Calculated properties

IrCoCuAl intermetallic (space group F-43m)
functional: r2SCAN meta-GGA
electronic DOS in a window of about ±0.2 eV centered on the Fermi energy: 0.602 states/eV per atom
mean Fermi velocity ⟨vF⟩: 4.347 10⁵ m/s
DOS spin polarization near EF: -52.86 %
largest local magnetic moment (spin contribution): 1.526 μB

MgAl2 intermetallic (space group Fd-3m)
functional: SCAN
electronic DOS in a window of about ±0.2 eV centered on the Fermi energy: 0.329 states/eV per atom

PtNi intermetallic (space group P-6m2)
functional: DFT-LDA
electronic DOS in a window of about ±0.2 eV centered on the Fermi energy: 1.668 states/eV per atom
mean Fermi velocity ⟨vF⟩: 2.504 10⁵ m/s
DOS spin polarization near EF: -73.64 %
largest local magnetic moment (spin contribution): 0.810 μB
measured: Ni0.5Pt0.5 (alloy, Fm-3m): ordered moment 0.28 μB (for Ni, magnetic diffuse neutron scattering)

CuZn intermetallic (space group R-3m)
functional: GGA-PBE
electronic DOS in a window of about ±0.2 eV centered on the Fermi energy: 0.273 states/eV per atom
mean Fermi velocity ⟨vF⟩: 11.53 10⁵ m/s